Simulation summary

According to hybrid DFT (HSE06), the point defect Fe_Al (next to 1 Al and 4 Au) in tetragonal barium gold aluminum silicide (Ba2Au2Al6Si3) (space group I4mm) (1 in 12) has a substitution energy E_sub of 1.21 eV.

At the DFT (r2SCAN) level, monoclinic MnPtRhPd6 intermetallic (space group Cm) (remark: not the ground state) shows a mean atomic volume of 14.8 Å³/atom.

According to r2SCAN+rVV10, MnFeBr4 (space group R-3m) has a largest atomic spin magnetic moment of 4.597 μ_B.

At the v2-sregTM level, orthorhombic zinc aluminate (space group Cmcm) shows an orientationally averaged effective hole mass (harmonic average) of 1.460 m_e.

At the hybrid DFT (HSE06) level, the (100) surface of tetragonal ZrAu2Al2 intermetallic (space group P4/nmm) (8.1 Å film) shows a work function φ of 4.53 eV.

According to DFT (r2SCAN), the (10-10) surface of rhombohedral RhPt3 intermetallic (space group R-3m) (7.9 Å film) has an electronic DOS in a window of about ±0.2 eV centered on the Fermi energy of 1.582 states/eV per atom.

At the r2SCAN+D3(BJ) level, orthorhombic tantalum molybdenum selenide (TaMoSe4) (space group Pmma) shows a mean atomic volume of 21.3 Å³/atom.

At the r2SCAN+SOC level, Ba substituting for La in La3Pd4 (space group R-3) (1 in 12) shows an electronic DOS in a window of about ±0.4 eV centered on the Fermi energy of 0.541 states/eV per atom.

According to DFT (r2SCAN), the point defect S_N (site 5 of 6) in trigonal hafnium zirconium tantalum nitride (Hf3Zr2TaN6) (space group P3m1) (1 in 24) (remark: doubtful) has a substitution energy E_sub of 2.63 eV.

At the SOGGA level, the point defect V_Au^{×} in tetragonal Mg2AuIn intermetallic (space group P4/mmm) (32-atom cell) shows an electronic DOS in a window of about ±0.4 eV centered on the Fermi energy of 0.353 states/eV per atom.

At the DFT (r2SCAN) level, rhombohedral Mo2W2Cr9 intermetallic (space group R3m) shows a mean atomic volume of 12.9 Å³/atom.

At the DFT (r2SCAN) level, the (001) surface of HfAuIn (space group Cmcm) (6.8 Å film) shows an average nearest-neighbour interatomic distance of 2.776 Å, a separation of the film's two opposite outermost atomic planes of 6.035 Å and a shortest interatomic distance of 2.731 Å.

At the DFT (r2SCAN) level, the orthorhombic Hg2SeTe (110) surface (space group Pmn21) (8.0 Å film) shows an ionisation energy of 5.61 eV.

At the hybrid DFT (HSE06) level, a (110)-oriented film of Fr3Bi intermetallic (about 10 Å thick, with Li for the outermost Fr) shows a work function φ of 3.07 eV.

At the r2SCAN+D3(BJ) level, a 2D sheet of trigonal Nb2CSSe (space group P3m1) (1 layer) shows an electronic DOS in a window of about ±0.2 eV centered on the Fermi energy of 0.232 states/eV per atom.

At the r2SCAN+rVV10 level, 1T-SiTe2 (space group P-3m1) shows a calculated VBM–CBM gap of 0.00 eV.

According to AM05, the point defect C_Ni^{×} in hexagonal nickel carbide (space group P6322) (24-atom cell) has an electronic DOS in a window of about ±0.4 eV centered on the Fermi energy of 0.701 states/eV per atom.

At the hybrid DFT (HSE06) level, cubic ScAu2Al intermetallic (space group Fm-3m) shows a calculated VBM–CBM gap of 0.00 eV. As measured, ScAu2Al (Fm-3m) has a band gap of 0 eV (a metal, no gap).

According to TASK, W substituting for Zr in ZrSiO4 (space group I41/amd) (1 in 8) has a total spin magnetic moment of the cell of 1.996 μ_B and a largest atomic spin magnetic moment of 1.715 μ_B.

At the DFT (LDA) level, the monoclinic AgGaOS (110) surface (space group P21/c) (9.2 Å film) (remark: doubtful: it includes the strain energy of another functional's geometry) shows a surface energy per unit area of 0.43 J/m^2.

At the vdW-DF3-opt1 level, the (101) surface of tetragonal Ba3Sr4 intermetallic (space group I4/mmm) (14.2 Å film) shows a work function φ of 2.58 eV.

At the PBEsol+SOC level, vanadium substituting for palladium in L12 PdCu3 (1 in 8) shows an electronic DOS in a window of about ±0.4 eV centered on the Fermi energy of 0.470 states/eV per atom, a total spin magnetic moment of the cell of 2.748 μ_B, a largest atomic spin magnetic moment of 1.844 μ_B and a maximum absolute local orbital moment of 0.007 μ_B.

According to DFT (PBEsol), the (110) surface of cubic gold antimonide (AuSb) (space group Fm-3m) (8.0 Å film) has a work function φ of 4.73 eV.

According to HSEsol, the point defect Te_Cl in a sheet of CaZnAsCl (1 in 8) (remark: doubtful) has a total spin magnetic moment of the cell of 0.000 μ_B and a largest atomic spin magnetic moment of 0.000 μ_B.